DFT results

With HSE12, we obtain for a 2D form of Sn₂TaSSe₅ (Cm, #8) (1 monolayer) a calculated energy band gap of 0.00 eV.
Calculations on HfTi3Br10I2 (Cm) with r²SCAN+D3(BJ) (remark: doubtful) yield a calculated energy band gap of 0.00 eV.
Experiment gives bulk Mg2Si (Fm-3m) a band gap of 0.77 eV (extrapolated to 0 K). Calculations on a Mg₂Si(101̄0) slab (P6̄2m, #189) (6.1 Å thick film) with HSE yield a calculated energy band gap of 0.00 eV.
Calculations on a ZrSnBr₆(112̄0) slab (R3̄, #148) (17.1 Å thick film) with HSE yield a calculated energy band gap of 2.51 eV.